First-principles data

Compound, Space group, Functional, Result, experiment
PdLaTe, "P4/nmm, no. 129", PBE, density 7.43 g/cm³; energy above competing phases 234 meV/atom; cohesive energy 4.47 eV/atom; states at Fermi level 0.31 per eV per atom, -
MnK₄Te₂Cl₂, "P4₂/mmc, no. 131", r2SCAN+rVV10, density 2.97 g/cm³; energy above competing phases 30 meV/atom; cohesive energy 3.23 eV/atom, -
TlSr₂Rb, "Fm3̄m, no. 225", r2SCAN, computed band gap 0.08 eV, -
ReMnBa₂O₆, "R3̄m, no. 166", r2SCAN, magnetic moment 0.20 μB per atom, ReMnBa2O6 (Fm-3m): saturation moment per atom = 0.391 μB
CoTlO₃, "Pnma, no. 62", r2SCAN, magnetic moment 0.00 μB per atom, -
MoGaFe₂O₆, "R3, no. 146", r2SCAN+U, energy above competing phases 40 meV/atom, -
Ni₈FeLaSi₄, "I4/mcm, no. 140", r2SCAN, formation energy -0.54 eV per atom, -
Zn₄KAs₃, "Cmcm, no. 63", "PET-MAD, harmonic (on a structure that the potential relaxed and DFT didn't)", "lowest optical phonon at Γ (negative if imaginary) by a learned potential 43 cm⁻¹; highest phonon at Γ without the LO shift by a learned potential 235 cm⁻¹; lowest phonon among the waves that double the cell (negative if imaginary) by a learned potential 13 cm⁻¹; most imaginary phonon (negative, or 0 if there is none) by a learned potential 0 cm⁻¹; top of the phonon spectrum by a learned potential 241 cm⁻¹; mean phonon frequency by a learned potential 128 cm⁻¹", -
Tl2AlF5, P4/mmm, r2SCAN+rVV10, magnetic moment 0.00 μB per atom, -
KSrGdWO6, F-43m, HSE06, computed least direct gap 3.94 eV, -
H₂₂Si₁₂C₄O₂₁, "R3, no. 146", r2SCAN+rVV10, volume 16.0 Å³ per atom, -
Mg2NiH4, I-42m, DD-r2SCANH, excess of the least direct gap over the band gap by DD-r2SCANH 1.99 eV, -
Cs2TaO2N, Cmcm, r2SCAN, density 6.37 g/cm³; cohesive energy 5.22 eV/atom, -
KFeCuAs2, I-4m2, r2SCAN, computed band gap 0.00 eV, -
C15 YIr2, Fd-3m, r2SCAN, bulk modulus 214 GPa, -
KCaO3(O2)2, C2, r2SCAN, magnetic moment 0.00 μB per atom, -
FePuH₈, "Fm3̄m, no. 225", r2SCAN, volume 6.6 Å³ per atom, -
Cr₂FeLiO₈, "P4̄, no. 81", PBE0, magnetic moment 0.00 μB per atom, -
MnBr₂, "Pna2₁, no. 33", r2SCAN+U+rVV10, largest atomic moment 4.41 μB; magnetisation 0.00 T; lead of parallel spins over the best other order -37.1 meV per magnetic atom, "MnBr2 (CdI2 type, P-3m1): ordered moment = 5 μB (for Mn)"
AlHSe, "C2/m, no. 12", r2SCAN+rVV10, density 3.51 g/cm³; energy above competing phases 15 meV/atom; cohesive energy 3.50 eV/atom, -
BaSb, "P4₁2₁2, no. 92", PBE, formation energy -0.95 eV per atom, -
MnCdO₃, "Pnma, no. 62", r2SCAN, computed least direct gap 1.09 eV, -
Ni₃Na₂KO₆, "C2/m, no. 12", r2SCAN+U, largest atomic moment 1.05 μB; magnetisation 0.00 T; lead of parallel spins over the best other order -5 meV per magnetic atom, -
Na₄B₂O₃Te₂, "P321, no. 150", PBE, formation energy -1.49 eV per atom, -